{"compound": "Ge2Ga2Te5", "space_group": "P-3m1", "method": "DFT-LDA", "cell volume per atom [Å³ per atom]": 25.8}
{"compound": "Ba2TiSnO6", "space_group": "Amm2", "system": "-2% uniaxial strain along [001]", "method": "DFT (PBE)", "cell volume per atom [Å³ per atom]": 13.9}
{"compound": "Sr2HfRuO6", "space_group": "I4/m", "method": "DFT (PBEsol)", "cell volume per atom [Å³ per atom]": 12.7}
{"compound": "bromargyrite (silver bromide)", "system": "NaCl-type starting structure", "method": "DFT (r2SCAN)", "cell volume per atom [Å³ per atom]": 24.2, "measured": "volume 24.04 Å³/atom (diffraction)"}
{"compound": "Cd5ZnO6", "space_group": "P2/m", "method": "DFT (PBE)", "cell volume per atom [Å³ per atom]": 13.1}
{"compound": "KScZr2O6", "space_group": "Pmm2", "method": "MACE-MPA-0 (machine-learned potential)", "cell volume per atom [Å³ per atom]": 14.8}
{"compound": "Cs2Zn3ZrF12", "space_group": "R-3m", "system": "+2.4% biaxial strain in the (0001) plane", "method": "SevenNet-l3i5 (machine-learned potential)", "cell volume per atom [Å³ per atom]": 18.3}
{"compound": "K4HgAs2", "space_group": "R-3m", "method": "DFT (PBEsol)", "cell volume per atom [Å³ per atom]": 37.3, "measured": "volume 37.93 Å³/atom (diffraction)"}
{"compound": "FeSi-type RuSi", "space_group": "P213", "method": "DFT (PBE)", "cell volume per atom [Å³ per atom]": 13.3}
{"compound": "ordered ZnS0.5Se0.5", "space_group": "P3m1", "method": "PET-OMat-S (machine-learned potential)", "cell volume per atom [Å³ per atom]": 21.9}
{"compound": "ordered CdS0.75Se0.25", "space_group": "C2/m", "method": "PET-OMAD-S (machine-learned potential)", "cell volume per atom [Å³ per atom]": 20.4}
{"compound": "LaTaO4", "space_group": "P21/c", "method": "SevenNet-l3i5 (machine-learned potential)", "cell volume per atom [Å³ per atom]": 14.5, "measured": "LaTaO4 (Cmc21): volume 13.63 Å³/atom (diffraction)"}
{"compound": "half-Heusler TaFeSb", "method": "MACE-MPA-0+D3(BJ) (machine-learned potential)", "cell volume per atom [Å³ per atom]": 16.8}
{"compound": "WZ indium arsenide", "method": "PET-MAD-S 1.6 (machine-learned potential)", "cell volume per atom [Å³ per atom]": 28.4, "measured": "InAs (F-43m): volume 27.79 Å³/atom (diffraction)"}
{"compound": "Cd8Se3Te5", "space_group": "Pm", "method": "DFT (PBE)", "cell volume per atom [Å³ per atom]": 34.0}
{"compound": "NaCl-type thallium bromide", "method": "DFT (PBEsol)", "cell volume per atom [Å³ per atom]": 35.0, "measured": "TlBr (Pm-3m): volume 31.52 Å³/atom (diffraction)"}